Calculated properties

Rb2LiFeF6 (P-3m1)
functional: PBEsol
highest spin moment of any atom: 4.048 μB

monoclinic MnGeS₂ (C2/m, no. 12), -0.5% biaxial strain parallel to (001)
functional: LDA+U
highest spin moment of any atom: 4.379 μB

orthorhombic Sr₂La₂Cr₄O₁₁ (Cmmm, no. 65)
functional: r2SCAN
highest spin moment of any atom: 2.770 μB

tetragonal Na₂NiCl₄ (I4₁/amd, no. 141), (001) in-plane biaxial strain of +4.5%, no out-of-plane cell relaxation
functional: PBEsol
highest spin moment of any atom: 1.445 μB
ΔE vs. the undeformed cell: 17.15 meV atom⁻¹
average in-plane stress (tensile positive): 2.317 GPa

LiV2O5 (Pmmn)
functional: PBE+D3(BJ)
highest spin moment of any atom: 0.353 μB

cubic Co₂Cu₃Al (Fd3̄m, no. 227)
functional: PBE
highest spin moment of any atom: 0.740 μB

P2MnFeO6 (R3m)
functional: PBEsol
highest spin moment of any atom: 4.074 μB

monoclinic KNa₃Ni₄F₁₂ (Pm, no. 6)
functional: PBE+U
highest spin moment of any atom: 1.830 μB

tetragonal VSiO₄ (I4₁md, no. 109)
functional: r2SCAN
highest spin moment of any atom: 1.030 μB

orthorhombic NaNiSbO₄ (Imma, no. 74)
functional: r2SCAN
highest spin moment of any atom: 1.670 μB

monoclinic Fe₄Mn₃SnO₁₂ (C2/m, no. 12)
functional: PBE+U
highest spin moment of any atom: 4.280 μB

MnTe2 (Pa-3), on the lattice of RuTe2
functional: HSE06
highest spin moment of any atom: 3.952 μB
lab value: unstrained MnTe2 (Pa-3): ordered moment = 4.28 μB (for Mn, at 4 K)

antiperovskite Mn₃ZnC
functional: PBE
highest spin moment of any atom: 2.399 μB
lab value: ordered moment = 1.3 μB (powder, for Mn, 295 K, neutron diffraction)

orthorhombic Na₃Ag₂CoO₄ (Pmn2₁, no. 31)
functional: PBE+U
highest spin moment of any atom: 2.960 μB

tetragonal La₂CoTi₃O₁₀ (I4̄m2, no. 119)
functional: PBEsol
highest spin moment of any atom: 2.552 μB

rhombohedral BiRuFe₂O₆ (R3, no. 146)
functional: PBE+U
highest spin moment of any atom: 4.100 μB

orthorhombic Ca₄Cr₇O₁₆ (Fmm2, no. 42)
functional: PBE+U
highest spin moment of any atom: 2.850 μB

orthorhombic CrZrO₃ (Pnma, no. 62)
functional: PBE
remark: not the ground state
highest spin moment of any atom: 3.916 μB

SrCu2B2O6 (I4/mcm)
functional: PBE
remark: not the ground state; doubtful
highest spin moment of any atom: 0.322 μB

monoclinic YV₄Mn₃O₁₂ (C2/m, no. 12)
functional: r2SCAN
highest spin moment of any atom: 4.440 μB

Mn₂PVS₆, two-dimensional (2D) nanosheet
functional: PBE
highest spin moment of any atom: 3.981 μB

rhombohedral SrNi₃O₄ (R3̄c, no. 167)
functional: PBE+U
highest spin moment of any atom: 1.740 μB

cubic La₂FeAlO₆ (Fm3̄m, no. 225)
functional: HSE06
highest spin moment of any atom: 2.909 μB

orthorhombic perovskite CsEuBr3 (Pnma)
functional: PBE+U
highest spin moment of any atom: 6.740 μB

monoclinic CdMnSeTe (Cm, no. 8)
functional: HSE06
highest spin moment of any atom: 4.287 μB

tetragonal Ba₂CoGe₂O₇ (P4̄2₁m, no. 113)
functional: r2SCAN
highest spin moment of any atom: 2.650 μB
lab value: ordered moment = 2.81 μB (melilite type, orthorhombic Cmm2 description, single crystal, for Co, 0 K, unpolarized single-crystal neutron diffraction)

tetragonal W₅Ni₄Sb₄ (I4/m, no. 87)
functional: PBE
highest spin moment of any atom: 0.000 μB

monoclinic ZnCrMnO₄ (C2/c, no. 15)
functional: PBE+U
highest spin moment of any atom: 3.870 μB

Co3TeO6 (P-1)
functional: PBE+U
highest spin moment of any atom: 2.720 μB
lab value: Co3TeO6 (R3): ordered moment = 2.87 μB (for Co, 1.5 K, neutron powder diffraction)

orthorhombic MgMnPtO₄ (Imma, no. 74)
functional: PBE+U
highest spin moment of any atom: 4.550 μB

trigonal WVSeTe₃ (P3m1, no. 156), +1.2% biaxial strain parallel to (0001)
functional: optB88-vdW
highest spin moment of any atom: 1.012 μB

trigonal MnBr₂ (P3̄m1, no. 164)
functional: PBE
remark: not the ground state
highest spin moment of any atom: 4.471 μB
lab value: ordered moment = 5 μB (trigonal, for Mn, 1.35 K)